Calculated properties

| Compound | Space group | System | Theory | Result | observed |
|---|---|---|---|---|---|
| ordered ZnS0.75Te0.25 | No. 160 | V(Zn)^× (site 4 of 4), supercell size: 32 atoms, reference: pure elements | MACE-MPA-0 (machine-learned potential) | defect formation energy 2.58 eV | - |
| Na2PtO3 | No. 12 | - | PBEsol | volume 11.3 Å³/atom | Na2PtO3 (C2/c): volume 11.23 Å³/atom (diffraction) |
| Pd4Cu3As | No. 139 | Pd(As)^×, supercell size: 32 atoms, reference: pure elements | r2SCAN | defect formation energy 0.22 eV | - |
| NbPtPd4 | No. 65 | (100) surface, film thickness 5.9 Å | HSE06 | calculated band gap 0.00 eV | - |